DFT results

Crystal & Space group & System & Theory & Remark & Result & measured \\
\hline
MnP-type WP & Pnma & +4.5% biaxial strain in the (001) plane & r²SCAN & - & mean atomic volume 15.3 Å^3/atom & unstrained WP (Pnma): volume 14.39 Å³/atom (diffraction) \\
TiZrCu & I4mm, #107 & - & HSE06 & - & mean density of states in a window of roughly ±0.2 eV centred on E$_{F}$ 0.443 states/eV per atom; average Fermi velocity 3.956 10⁵ m/s & - \\
LiInSSe & I2$_{1}$2$_{1}$2$_{1}$, #24 & - & r²SCAN & - & conduction-band effective mass 0.28 mₑ & - \\
TaWMo$_{2}$ & C2/m, #12 & - & r²SCAN & - & formation energy -0.09 eV/atom & - \\
CuInGeS4 & I-4 & +3% biaxial strain in the (100) plane & HSE06 & - & calculated minimum direct band gap 2.171 eV & - \\
SrTiF5 & C2/c & - & HSE06 & - & ω$_{max}$(Γ) of the simulation cell 575.2 cm-1; maximum atom-resolved spin moment 0.764 μ_B & - \\
W$_{2}$CSi & Imm2, #44 & - & PET-MAD-S 1.6 (machine-learned potential) & - & formation energy 0.26 eV/atom & - \\
ZrPtSSe3 & P3m1 & +2.25% biaxial strain in the (0001) plane & LDA & doubtful: the gap is so narrow that the bands may be crossed or inverted & calculated minimum direct band gap 0.498 eV & - \\
ordered Ca$_{0.25}$Ba$_{0.75}$ & Fm$\bar{3}$m, #225 & - & r²SCAN & - & crystal density 3.192 g/cm^3; mean nearest-neighbour distance 4.243 angstrom; unit-cell parameter a 9.798 angstrom; average Ba-site bond length (8 nearest neighbors) 4.243 angstrom & - \\
AcLuO$_{3}$ & Cm, #8 & - & r²SCAN & - & directionally averaged long-wavelength refractive index 2.057 & - \\
MAX-phase Hf$_{2}$SnN & - & - & r²SCAN & - & min. optical phonon freq. at Γ (imag. as negative) 53.62 cm-1 & - \\
Hf$_{3}$TiCN$_{3}$ & I4mm, #107 & - & PBEsol & - & bulk resistivity at room temperature 18.1 μΩ·cm & - \\
LaSnSiSb & Pmmm, #47 & - & HSE06 & doubtful: the cell and its end members may not have kept one structure & energy relative to the composition-weighted average of LaSn$_{2}$Sb and LaSi$_{2}$Sb in their P4/mmm forms 28.80 meV per atom & - \\
Sr$_{2}$PdGe & Amm2, #38 & on the lattice of Ba2PdGe & LDA+SOC & - & mean density of states in a window of roughly ±0.2 eV centred on E$_{F}$ 0.610 states/eV per atom; average Fermi velocity 3.625 10⁵ m/s & - \\
L12 NbZn$_{3}$ & Pm$\bar{3}$m, #221 & - & PBEsol & - & bulk elastic modulus 143 GPa & - \\
Fe2NiSi & Imm2 & - & HSE12 & - & magnetic moment 1.50 μB/atom & Fe2NiSi (inverse Heusler, Hg2CuTi type, F-43m): saturation moment per atom 1.025 μB (SQUID magnetometry) \\